SnSi5 (P3m1, trigonal) was studied in LDA (VWN), where its computed band gap equals 0.0 eV.
Within PBEsol, Ba2ScNbO6 (Pmm2, orthorhombic) (under biaxial strain of +2.4% in the (010) plane, other dimensions fixed) is found to have a computed band gap of 1.5 eV.
Within rev-vdW-DF2, WMoO6 (P2_1/m, monoclinic) (biaxial ε_∥ = +3%, (001) plane) is found to have a computed band gap of 1.7 eV.
NbRu2Ti (Fm-3m, cubic) was studied in rSCAN, where its computed band gap equals 0.0 eV.
Within HSE06, Ba3Hf2TiO9 (P4/mmm, tetragonal) is found to have a computed band gap of 3.2 eV.
Within LDA, cubic perovskite CsPbBr3 (under 0.5 GPa) is found to have a computed band gap of 1.5 eV.
Within LDA, M'-YTaO4 (P2/c, monoclinic) is found to have a computed band gap of 3.9 eV. As measured, YTaO4 (P2/c) has an optical gap of 5.1 eV (at an unstated temperature, from absorption and luminescence, on a powder).
Within PBE, Mn5Co3Pt2 (P4/mmm, tetragonal) is found to have a computed band gap of 0.0 eV.